| Crystal | Symmetry | System | lab value | Theory | Remark | Result |
|---|---|---|---|---|---|---|
| WVGeSi3 | #99 | - | - | SevenNet-l3i5 (machine-learned potential) | - | lowest q = 0 optical phonon frequency ν_opt (minus sign if imaginary) 135.6 cm^-1 |
| Pt4S3Se4Te | Pm | +1% biaxial strain in the (001) plane | - | rev-vdW-DF2 | - | maximum distance from Te to its first-shell neighbors 3.313 angstrom; strain component in the direction normal to (001) -0.957 % |
| MgNiCr4O8 | F-43m | +3.6% biaxial strain in the (111) plane | - | LDA | - | highest spin moment of any atom 2.715 Bohr magnetons |
| Mg3CdO4 | #221 | biaxial ε_∥ = +1%, (001) plane | - | BLYP | - | mean atomic volume 11.5 Å3/atom |
| SrPbZr2O6 | #123 | - | - | PBE | doubtful | reciprocal of the direction-averaged inverse hole effective mass 1.532 m_e |
| Cd5S3SeTe | #44 | under an applied pressure of 6 GPa | - | Stillinger-Weber (force field) | - | mean atomic volume 24.7 Å3/atom |
| GaSBr | Pmmn | -1.2% uniaxial strain along [010] | - | GW (G0W0@PBE) | - | calculated direct band gap 2.365 eV |
| GaNbO4 | #65 | biaxial ε_∥ = +1%, (001) plane | unstrained GaNbO4 (C2): volume = 12.59 Å³/atom (diffraction) | PET-OMat-S+D3(BJ) (machine-learned potential) | - | mean atomic volume 11.4 Å3/atom |
| Fe5CuSe6 | #148 | biaxial ε_∥ = +1.5%, (0001) plane | - | MACE-MPA-0 (machine-learned potential) | - | mean atomic volume 16.5 Å3/atom |
| Ru4CoNiAl6 | #65 | biaxial ε_∥ = +1%, (001) plane | - | MACE-MPA-0 (machine-learned potential) | - | mean atomic volume 13.2 Å3/atom |
| Zr2N2S | P-3m1 | +2.4% biaxial strain in the (11-20) plane | - | PBEsol | - | strain component in the direction normal to (11-20) -1.936 % |
| HfSiO4 | Cmmm | - | - | GW (G0W0@PBE) | - | calculated direct band gap 3.763 eV |
| RuZrMo4N6 | P3m1 | - | - | MACE-MPA-0 (machine-learned potential) | - | formation energy from the elements -0.35 eV per atom |
| MoCl3 | - | nanosheet, biaxially strained in plane by +3.6% | - | PBEsol | - | highest spin moment of any atom 0.799 Bohr magnetons; strain energy per atom 18.04 meV per atom; mean in-plane stress (σ_xx + σ_yy)/2 (negative in compression) 2.244 N/m |
| TaWMoNi | #216 | - | - | PW91 | - | near-Fermi-level density of states (DOS, window half-width ≈ 0.2 eV) 1.150 states/eV per atom; Fermi velocity averaged over the Fermi surface 2.750 10⁵ m/s |
| Sn2NO | #166 | - | - | PBEsol | - | near-Fermi-level density of states (DOS, window half-width ≈ 0.2 eV) 0.448 states/eV per atom; Fermi velocity averaged over the Fermi surface 6.528 10⁵ m/s |
| Ge3Si3N8 | #159 | - | - | r2SCAN | - | length of lattice vector a 7.957 angstrom; unit cell dimension c 5.785 angstrom; theoretical density 4.336 g cm⁻³; mean distance to the closest neighbouring atom 1.760 angstrom |
| Ba2PdWO6 | #225 | - | - | MACE-MPA-0 (machine-learned potential) | - | elastic modulus C11 96.45 GPa; elastic modulus C12 134.3 GPa; elastic modulus C44 43.78 GPa |
| TaSi7C8 | #156 | - | - | PBEsol | - | near-Fermi-level density of states (DOS, window half-width ≈ 0.4 eV) 0.119 states/eV per atom |
| Ag3In3SnSb | Pmm2 | -2.4% uniaxial strain along [010] | - | r2SCAN | - | near-Fermi-level density of states (DOS, window half-width ≈ 0.2 eV) 0.348 states/eV per atom |
| NiAs-type MnSe | #194 | - | MnSe (NaCl type, Fm-3m): band gap = 2.5 eV | HSE06 | - | calculated electronic band gap 1.81 eV |
| Pb2Sn2I7Br | - | nanosheet, biaxially strained in plane by +1% | - | PBE | doubtful | electron affinity 4.12 eV |
| Bi2Sb2S3Te3 | #160 | biaxial ε_∥ = +1%, (001) plane | - | PBE+D3(BJ) | - | calculated electronic band gap 0.36 eV |
| Y2ScInN4 | P2/m | -2.4% biaxial strain in the (001) plane | - | PBEsol | - | length of lattice vector a 5.606 angstrom; lattice constant b 3.264 angstrom; unit cell dimension c 5.868 angstrom; theoretical density 6.468 g cm⁻³; mean distance to the closest neighbouring atom 2.301 angstrom; shortest N–neighbor distance in the first coordination shell 2.273 angstrom |